formula & space group & system & method & remark & VBM depth below vacuum [eV] & measured \\
\hline
yttrium niobate & No. 4 & (001) surface, 10.6 Å film & DFT (PBE) & - & 3.52 & - \\
LiAgF$_{2}$ & No. 31 & (110) surface, 8.5 Å film & DFT (PBE) & - & 6.47 & - \\
Ga2AlPAs2 & P3m1 & (11-20) surface, 8.0 Å film & PBE+D3(BJ) & - & 5.15 & - \\
orthorhombic germanium monosulfide & No. 62 & atomically thin sheet, 3 layers & vdW-DF & - & 5.10 & GeS (orthorhombic (GeS-type, Pnma)): ionisation energy 5.7 eV (photoemission) \\
ε-gallium telluride & - & atomically thin sheet, 2 layers & HSE06 hybrid DFT & doubtful & 5.15 & GaTe (C2/m): ionisation energy 4.95 eV \\
hafnium titanate & No. 13 & (001) surface, 7.6 Å film & r2SCAN+D3(BJ)-ATM & - & 6.80 & - \\
CdI2-type tin diselenide & - & atomically thin sheet, 2 layers & MS2 & - & 6.15 & - \\
ScSbSeTe2 & R3m & sheet, 1 layer & PBE+D3(BJ) & doubtful & 5.68 & - \\
MoSSe & P3m1 & sheet, 2 layers & DFT-LDA & - & 6.03 & - \\
Bi$_{2}$Sb$_{2}$SeTe$_{5}$ & - & atomically thin sheet & PW91 & - & 5.15 & - \\
chalcopyrite-type zinc tin antimonide & - & (110) surface, 6.7 Å film & HSE06 hybrid DFT & - & 4.92 & - \\
Ge$_{5}$SiP$_{6}$ & No. 8 & atomically thin sheet, 1 layer & PBE0@PBE & - & 6.34 & - \\
β-Ga2O3 & C2/m & (100) surface, 6.0 Å film & PBE+D3 & - & 7.08 & - \\
GeSb$_{2}$STe$_{3}$ & No. 160 & atomically thin sheet, 1 layer & DFT-LDA & doubtful & 4.58 & - \\
γ-gallium selenide & - & atomically thin sheet, 2 layers & revPBE+D3(BJ) & - & 5.38 & GaSe (phase not stated): ionisation energy 5.4 eV \\
YLuN$_{2}$ & No. 123 & (110) surface, 4.7 Å film & DFT (PBE) & - & 2.77 & - \\
chalcopyrite zinc silicon phosphide & - & (110) surface, 13.4 Å film & DFT (PBE) & - & 5.54 & - \\
wurtzite aluminum antimonide & - & (11$\bar{2}$0) surface, 13.0 Å film & rSCAN & - & 5.19 & AlSb (F-43m): ionisation energy 5.2 eV \\
thortveitite-type magnesium pyroarsenate & - & (110) surface, 15.3 Å film & HSE06@PBE & doubtful: the cells may differ in a second way, such as a distortion that only some of them made, so their differences needn't come from the stated change & 9.04 & - \\
Zn4SSe2Te & P3m1 & (11-20) surface, 8.0 Å film & DFT (PBEsol) & - & 5.58 & - \\
HZO & No. 7 & (010) surface, 15.1 Å film & HSE06@PBE & - & 8.24 & - \\
cadmium metastannate & No. 12 & (001) surface, 14.1 Å film & DFT (PBE) & - & 6.91 & - \\
β-PbO & Pbcm & sheet, 2 layers & PBE+rVV10L & - & 4.75 & - \\
zinc blende aluminum phosphide & No. 216 & (110) surface, 13.6 Å film & PBE+D3(BJ) & - & 5.72 & - \\
zinc germanium nitride & No. 14 & (010) surface, 15.9 Å film & HSE06@PBE & - & 6.84 & - \\
magnesium titanate & - & film, in (0001) orientation,, about 9 Å thick & HSE06 hybrid DFT & - & 5.16 & - \\
columbite titanium dioxide & - & (100) surface, 4.5 Å film & PBE0 & - & 9.42 & TiO2 (phase not stated): ionisation energy 7.3 eV \\
tetragonal lanthanum oxychloride & - & (100) surface, 8.1 Å film & DFT (PBEsol) & - & 5.78 & - \\
InAlN$_{2}$ & No. 156 & (11$\bar{2}$0) surface, 6.6 Å film & PBEsol+D3 & - & 5.44 & - \\
PbCdSeTe & No. 160 & (11$\bar{2}$0) surface, 4.3 Å film & DFT-LDA & - & 5.31 & - \\
Li$_{2}$NbBiO$_{6}$ & No. 148 & (11$\bar{2}$0) surface, 7.8 Å film & DFT (PBE) & - & 6.88 & - \\
KAgO$_{2}$ & No. 14 & (010) surface, 3.7 Å film & DFT (PBEsol) & - & 3.89 & - \\